Calculated properties

[DFT-HSE06] Fe2Se3 (space group R-3c) (remark: doubtful): computed E_gap = 0.4 eV
[DFT-HSE06] Zn3RhCa2, film with its surfaces parallel to the (10-10) planes, around 9 Å in thickness, indices relative to the ordered structure's axes, outermost Ca exchanged for Ba: computed E_gap = 0.0 eV
[DFT-HSE06] PbAgPr (space group P6_3mc) (remark: not the ground state): computed E_gap = 0.0 eV
[HSEsol] InPdPtY (space group F-43m), (110) face, 7.1 Å thick film: computed E_gap = 0.0 eV
[DFT-HSE06] Al2BAs3, film with its surfaces parallel to the (010) planes, thickness ≈ 11 Å, indices referred to the ordered cell: computed E_gap = 1.2 eV
[DFT-r2SCAN] Mg2Si (space group P4/nmm), (100) face, 10.3 Å thick film: computed E_gap = 0.0 eV [expt.: bulk Mg2Si (Fm-3m): band gap 0.8 eV (approximate value)]
[DFT-HSE06] CdSe (space group P4_2/mnm): computed E_gap = 1.7 eV [expt.: CdSe (phase not stated): band gap 1.73 eV (bulk macrocrystals)]
[B1WC] LiNbO3-type SnZnO3 (space group R3c): computed E_gap = 2.9 eV [expt.: band gap 3.4 eV]
[DFT-HSE06] La4SrTe5 (space group I4/mmm), (100) face, 9.1 Å thick film: computed E_gap = 0.0 eV
[DFT-HSE06] In3Ti3Sc (space group P6_3/m), (0001) face, 9.4 Å thick film: computed E_gap = 0.0 eV
[DFT-HSE06] CrLaAs2 (space group R-3m), (11-20) face, 8.0 Å thick film: computed E_gap = 0.0 eV
[HSEsol] CaPdCd (space group Pnma), (010) surface, 8.6 Å film: computed E_gap = 0.0 eV
[DFT-HSE06] GeS (space group P6_3mc), 2D sheet, N = 3 layers: computed E_gap = 0.6 eV [expt.: GeS (Pnma): band gap 1.6 eV (nanostructure, 60 layers, absorption edge)]
[DFT-PBEsol] Ru5Si (space group P2/m): computed E_gap = 0.0 eV
[HSEsol] Y3Ge2Si2 (space group C2/m), (001) face, 13.4 Å thick film: computed E_gap = 0.0 eV
[HISS] alpha-OsP4 (space group P21/c), (010) surface, 14.0 Å film: computed E_gap = 1.3 eV [expt.: bulk OsP4 (r, CdP4 type, P21/c): band gap 0.4 eV (powder, 300 to 500 K, thermal gap, twice the resistivity activation energy, resistivity vs temperature)]
[DFT (LDA)] B4NP2As (space group Cm), (010) surface, 6.1 Å film: computed E_gap = 1.1 eV
[DFT-HSE06] Zr3CoNi2Al3, (10-10) film, about 12 Å thick (on the ordered crystal's own axes), with Pd for the outermost Ni: computed E_gap = 0.0 eV
[DFT-r2SCAN] La2S3 (space group C2/m), (010) face, 12.6 Å thick film: computed E_gap = 2.7 eV [expt.: bulk La2S3 (phase not stated): band gap 2.7 eV]
[DFT-HSE06] AlCu2Ba (space group R-3m), (10-10) face, 6.2 Å thick film: computed E_gap = 0.0 eV
[DFT-HSE06] AgPt2Te3 (space group P-3m1), (0001) face, 15.5 Å thick film (remark: doubtful): computed E_gap = 0.3 eV
[DFT-r2SCAN] IrPt2 (space group P-3m1): computed E_gap = 0.0 eV
[DFT-HSE06] WMoSTe3 (space group P21/m), sheet, 2 layers: computed E_gap = 1.3 eV
[HSEsol] TlY2CsSe4 (space group P-6m2): computed E_gap = 2.2 eV